DFT results

TiSi2C3 (I-4m2, tetragonal) by PBEsol on HSE06 bands+SOC -> 300 K electron mobility averaged over x, y and z 66.84 cm2/V·s, electron mobility perpendicular to the c axis at 300 K 96.45 cm2/V·s, electron mobility μe in the c direction at 300 K 7.613 cm2/V·s, mean electron mobility in the plane of strain at 300 K 96.45 cm2/V·s, electron drift mobility at 300 K, perpendicular to the strain plane 7.613 cm2/V·s
L10 AuCu (P4/mmm), at 3 GPa by PBE -> volume per atom 14.7 Å³ per atom [observed: AuCu (P4/mmm) at ambient pressure: volume 14.39 Å³/atom (diffraction)]
half-Heusler PtHfGe (F-43m, cubic), +1.6% [001] uniaxial strain by r2SCAN -> volume per atom 19.3 Å³ per atom
Zn3Ti (Fm-3m, cubic) by rev-vdW-DF2 -> DOS near EF (about ±0.2 eV) 0.499 states/eV per atom, average electron speed at the Fermi level 3.450 10⁵ m/s
double perovskite InNaCs2F6 by TASK -> calculated minimum direct band gap 8.287 eV
cubic BaF2 (Fm-3m) by LDA -> volume per atom 18.2 Å³ per atom [observed: volume 19.86 Å³/atom (diffraction)]
AlCu2Pt (P-3m1, trigonal) by PBEsol -> lowest Γ-point phonon frequency excluding acoustic modes (imaginary reported as negative) 74.82 cm-1, phonon-limited basal-plane resistivity at 300 K 4.959 micro-ohm cm, phonon contribution to the c-axis resistivity at 300 K 13.13 micro-ohm cm, EPC constant λ 0.243, electron mean free path at 300 K 15.29 nm
CsCl-type LiAg (Pm-3m) by PBEsol -> bulk elastic modulus 50 GPa
VTaC (P3m1, trigonal) by PBEsol -> Debye temperature from elastic constants 489.1 K
GaYN2 (P-4m2, tetragonal) by r2SCAN -> directionally averaged hole effective mass (harmonic mean) 1.414 m_e
In2AlN3 (P-3m1) by PBE -> volume per atom 11.5 Å³ per atom
RuTiWTa (F-43m, cubic), using the TaWMoRu cell parameters by MACE-MPA-0 (machine-learned potential) -> bulk elastic modulus 267 GPa
Hf2TiC2N (P-3m1) by PBEsol (remark: without LO-TO splitting) -> highest optical phonon frequency at Γ 671 cm-1
gamma titanium monoaluminide, at 8 gigapascals by PET-OMat-S (machine-learned potential) -> volume per atom 15.2 Å³ per atom
cubic boron monoarsenide (F-43m, cubic), +1.5% equibiaxial strain in (001) by GW (G0W0 from PBE) -> calculated energy band gap 1.45 eV [observed: unstrained BAs (cubic (zinc blende), F-43m): band gap 1.82 eV (single crystal, 300 K, UV-visible absorption)]
ZnO (F-43m), at 3 GPa by PBEsol (remark: doubtful) -> mean linear thermal expansivity at 300 K 1.990 10⁻⁶/K [observed: ZnO (P63mc) at ambient pressure: linear thermal expansion coefficient 4 10⁻⁶/K (average coefficient)]